compound	space group	system	lab value	functional	remark	result
In4AlAs4Sb	R3m	-	-	HSE12	-	computed minimum direct band gap 0.756 eV
SrThCl6	R-3	-	-	SevenNet-0 (machine-learned potential)	doubtful: it relaxed to a cell whose proportions differ from the given one's by over 8%; without LO-TO splitting	highest Γ-point phonon frequency 301 cm-1
TiVMoRu	F-43m	-	-	MACE-MPA-0 (machine-learned potential)	-	lowest zone-centre optic mode frequency (negative when imaginary) 173.8 cm-1
HfCr2SiC4	P3m1	-	-	HSE12	-	volume per atom 11 Å³ per atom
InAl5P3Sb3	P3m1	-	-	PET-MAD-S 1.6 (machine-learned potential)	-	lowest zone-centre optic mode frequency (negative when imaginary) 31.65 cm-1
rutile IrO2	-	-	-	PBEsol	-	ρ_0 × λ (∥ c) 15.38 10⁻¹⁶ Ω m²
Na3H2F	P-3m1	-	-	r2SCAN	-	static dielectric constant ε_0 7
Al3PSb2	I-4m2	at 1.5 GPa	-	PET-OMat-S (machine-learned potential)	-	κ_l,avg (300 K) 22.49 W m⁻¹ K⁻¹; lattice thermal conductivity perpendicular to the c axis at 300 K 25.03 W m⁻¹ K⁻¹; mean κ_lat of the monoisotopic crystal at T = 300 K 22.79 W m⁻¹ K⁻¹
MnSb2	I4/mcm	-	-	MACE-MPA-0 (machine-learned potential)	-	Hill shear modulus 25.89 GPa; isotropic Young's modulus in the Voigt–Reuss–Hill (VRH) scheme 66.23 GPa; elastic stiffness c11 95.37 GPa; elastic stiffness c12 29.77 GPa; elastic stiffness c13 28.06 GPa; elastic stiffness c33 87.19 GPa
ordered InP0.625Sb0.375	Pm	-	-	r2SCAN	-	formation energy -0.3 eV atom⁻¹
LiZn3	P63/mmc	-	-	r2SCAN	-	D(E) averaged from about 0.2 eV below to about 0.2 eV above E_F 0.231 states/eV per atom
LuNbO4	P4/nbm	-	-	SevenNet-l3i5 (machine-learned potential)	-	volume per atom 12 Å³ per atom
half-Heusler ScPtSb	-	-	-	PBEsol	without LO-TO splitting	highest Γ-point phonon frequency 229 cm-1
MoAs2	C2/m	at 5 GPa	-	vdW-DF2	-	D(E) averaged from about 0.2 eV below to about 0.2 eV above E_F 0.354 states/eV per atom
Ge2N2O	Cmc21	+2% uniaxial strain along [010]	unstrained Ge2N2O (Cmc21): volume = 13.68 Å³/atom (diffraction)	BLYP	-	volume per atom 15 Å³ per atom
PdCu3	Pmm2	-	-	revTPSS	doubtful: it includes the strain energy of another functional's geometry	formation energy -0.1 eV atom⁻¹
Zn5S3Se2	Cm	-	-	HSE06	-	lattice parameter along the a axis 12.98 Å; b lattice parameter 3.913 Å; cell parameter along the c axis 9.585 Å; theoretical density 4.554 g/cc; mean NN distance 2.371 Å; angle β between the conventional lattice vectors a and c 119.5 degrees
CdZn4Se4Te	Imm2	at 1 GPa	-	HSE06	-	lattice parameter along the a axis 4.115 Å; b lattice parameter 4.134 Å; cell parameter along the c axis 29.31 Å; theoretical density 5.446 g/cc; mean NN distance 2.502 Å; min. Se–1NN distance 2.470 Å
ordered AgIn0.5Al0.5TeSe	P1	-	-	r2SCAN	-	harmonic mean of the directional hole effective masses 0.284 m_e
NaLaTi2O6	C2/m	-	-	HSE06	-	computed minimum direct band gap 5.324 eV; harmonic mean of the directional hole effective masses 2.165 m_e
HfTiCSb	P-6m2	-	-	PET-OMat-S (machine-learned potential)	-	formation energy -0.7 eV atom⁻¹
ZnSnO3	C2/m	-	-	rVV10	-	Hill shear modulus 35.81 GPa; isotropic Young's modulus in the Voigt–Reuss–Hill (VRH) scheme 89.21 GPa; Poisson's ratio (Voigt–Reuss–Hill average) 0.245
CsRbInBr5	Pmmm	-	-	HSE06	-	computed VBM–CBM gap 3.0 eV
Hf2ZrInC	P4/mmm	-	-	SG4	without LO-TO splitting	highest Γ-point phonon frequency 596 cm-1